Simulation summary

- Co2HfSi2 in I4/mmm, +1% uniaxial strain along [110]: r2SCAN+rVV10 N(E) within ~0.2 eV of E_F 0.460 states/eV per atom
- Zn2GaAl in C2/m, -2.4% biaxial strain in the (001) plane: HSE06 hybrid DFT (remark: doubtful) E_strained − E_unstrained 5.354 meV/atom
- Sc3Ni2Cu in P-3m1: r2SCAN meta-GGA average volume per atom 16 Å³/atom
- BiSbTe2Se2 in Cm, under an applied pressure of 1.5 GPa: r2SCAN meta-GGA average volume per atom 30 Å³/atom
- Ti3Si5Ge in C2: DFT (PBEsol) E_form -0.6 eV atom⁻¹
- Pd5Pt2Mn3 in P4/mmm: DFT (PBEsol) ρ_calc 12.50 g cm⁻³, average nearest-neighbor distance 2.672 Å, lattice parameter a 2.791 Å, unit-cell parameter c 18.53 Å, average Mn-site bond length (12 nearest neighbors) 2.698 Å
- Cu in Fm-3m, +1.5% uniaxial strain along [001]: DFT-LDA N(E) within ~0.2 eV of E_F 0.288 states/eV per atom, mean Fermi velocity ⟨v_F⟩ 11.17 10⁵ m/s, E_strained − E_unstrained 0.755 meV/atom, uniaxial tensile stress (negative in compression) 1.455 GPa
- α-tin(II) sulfide in Pnma, (001)-plane biaxial strain: -1.6%: LC-ωPBE calculated lowest direct band-gap energy E_dir 5.891 eV; vs measured: unstrained SnS (alpha-SnS, orthorhombic Pnma): smallest direct gap 1.39 eV (single crystal, 27 K, spectroscopic ellipsometry)
- SnV4CGe4 in I-4m2: r2SCAN meta-GGA ρ_calc 5.069 g cm⁻³, average nearest-neighbor distance 2.364 Å, lattice parameter a 4.000 Å, unit-cell parameter c 25.60 Å, average V-site bond length (4 nearest neighbors) 2.387 Å
- AgLuLa2 in I4/mmm: DFT (PBEsol) N(E) within ~0.2 eV of E_F 1.171 states/eV per atom
- CdZrSi2O7 in C2, -3% uniaxial strain along [100]: BEEF-vdW electron effective mass 0.60 m_0
- beta-tellurium trioxide: PET-MAD-S 1.6 (machine-learned potential) average volume per atom 12 Å³/atom; vs measured: volume 11.35 Å³/atom (diffraction)
- BaAgAl6 in P4/mmm, on the lattice of BaAgZn6: PBEsol+D3 N(E) within ~0.2 eV of E_F 0.283 states/eV per atom
- Pt5CuP in P4/mmm, -2.4% uniaxial strain along [100]: DFT (PBEsol) average volume per atom 14 Å³/atom
- stannite Cu2CdSnSe4 in I-42m: r2SCAN meta-GGA reflectance R at λ = 589 nm 23.94 %, refractive index n (λ = 589 nm) 2.653, extinction coefficient at 589 nm 0.779, refractive index n (λ = 193 nm) 2.172, extinction coefficient at 193 nm 1.884
- HgLi2SiSSe3 in Cm: DFT (PBEsol) energy at which optical absorption first reaches 10 per micrometre 2.219 eV, reflectance R at λ = 589 nm 28.21 %, refractive index n (λ = 589 nm) 3.234, extinction coefficient at 589 nm 0.303, refractive index n (λ = 193 nm) 2.503, extinction coefficient at 193 nm 1.535
- Al4CuIr3 in I4/mmm, I4/mmm ordering, 42% unlike pairs: HSE06 hybrid DFT N(E) within ~0.4 eV of E_F 0.188 states/eV per atom
- AlNiCu in P3m1: DFT-LDA N(E) within ~0.2 eV of E_F 0.659 states/eV per atom
- AlCuBe2Te4 in I-42m: DFT (PBEsol) electron effective mass 0.38 m_0
- AlNiPdHf in P-6m2: HSE06 hybrid DFT (remark: doubtful: it includes the strain energy of another functional's geometry) E_form -0.8 eV atom⁻¹
- GeBi2Te4 in I-4m2: HSE06 hybrid DFT calculated energy band gap 0.2 eV; vs measured: GeBi2Te4 (R-3m): band gap 0.18 eV
- B2AsBi in R3m, +2% uniaxial strain along [11-20]: PET-MAD-S 1.6+D3(BJ) (machine-learned potential) E_strained − E_unstrained 4.060 meV/atom, uniaxial tensile stress (negative in compression) 3.860 GPa
- γ-titanium aluminide, +0.75% strain applied along the [110] axis: DFT (PBEsol) lowest Γ-point phonon frequency excluding acoustic modes (imaginary reported as negative) 268.4 cm-1
- W2MoSe3Te3 in P3m1: r2SCAN meta-GGA (remark: doubtful: it includes the strain energy of another functional's geometry) E_form -0.2 eV atom⁻¹